Calculated properties

Crystal & Symmetry & System & Method & Remark & Result & experiment \\
\hline
Li2YInO4 & Imm2 & - & r2SCAN meta-GGA & - & volume per atom 12 A^3/atom & - \\
K2NiF4-type Ca2GeO4 & I4/mmm & - & HSE06 hybrid DFT & - & volume per atom 12 A^3/atom & Ca2GeO4 (Pnma): volume = 14.46 Å³/atom (295 K, diffraction) \\
NdCo2Ru2B4 & P-4 & - & r²SCAN+rVV10 & 4f moments left out & magnetization M 0.0 μ_B/atom & - \\
LiSiS & P-3m1 & - & r²SCAN+rVV10 & - & volume per atom 18 A^3/atom & - \\
SmTcPO & P4/nmm & - & r2SCAN meta-GGA & - & crystallographic density D_x 7.40 g/cc; energy above the convex hull of competing phases 7 meV per atom; DOS at the Fermi level 0.45 per eV per atom & - \\
SrGa2GeO6 & C2/m & - & r2SCAN meta-GGA & - & m_h* along the heaviest direction 44.26 m0; hole DOS mass 8.84 m0; splitting between the top two valence bands at the VBM 0.19 eV; smallest energy separation to the next band among states near the valence band maximum 0.01 eV & - \\
Na2LiGa3Te6 & I-42d & - & r²SCAN+rVV10 & - & pressure dependence of the mean index of refraction d⟨n⟩/dP 23.64 10⁻³ per GPa; highest photoelastic stress coefficient 153.8 per TPa; largest longitudinal-mode acousto-optic figure of merit 56.02 10⁻¹⁵ s³/kg; max. Brillouin FOM (n⁷p²/ρv) 735.1 10⁻⁹ m² s/kg & - \\
Na2O2 & P-62m & - & HSE06 hybrid DFT & - & electronic contribution to the dielectric constant 2.26; frequency of the softest optical mode at the Brillouin-zone center 147 cm⁻¹; highest zone-centre phonon wavenumber with the longitudinal-optical (LO) correction 919 cm⁻¹ & - \\
Li2Ba3Au4 & I4/mmm & - & r²SCAN, for the best-conducting or the mean polarisation & - & ħω_p of the lowest plasmon (most conductive polarisation or polarisation average) 2.73 eV & - \\
CsCu2Cl3 & Cmcm & - & the Bethe-Salpeter equation (on r²SCAN's bands) & - & BSE binding energy of the lowest singlet exciton 0.926 eV; energy spacing from the lowest singlet exciton (S_1) to the first nondark one 0.000 meV; singlet–triplet exchange splitting of the lowest exciton 211.7 meV & - \\
Ac2TiGe2O9 & I222 & - & r2SCAN meta-GGA & - & formation energy per atom -2.8 eV atom⁻¹ & - \\
La5Mg & Cmmm & - & linear response in PBEsol & - & electron-phonon mass enhancement parameter λ 1.47 & - \\
Dy5S7 & C2/m & - & r2SCAN meta-GGA & 4f moments left out & magnetization M 0.0 μ_B/atom & - \\
L-SbOF & - & - & r²SCAN+rVV10 & - & formation energy per atom -1.9 eV atom⁻¹ & - \\
Be2SiS4 & I-42m & compare: mixture & DFT (PBEsol) & - & volume V from the PBE functional revised for solids (PBEsol) 16.63 A^3/atom; PBEsol formation energy -0.881 eV atom⁻¹ & - \\
Ruddlesden–Popper Li2SrNb2O7 & I4/mmm & - & r2SCAN meta-GGA & or more & heaviest principal electron mass 50 m0 & - \\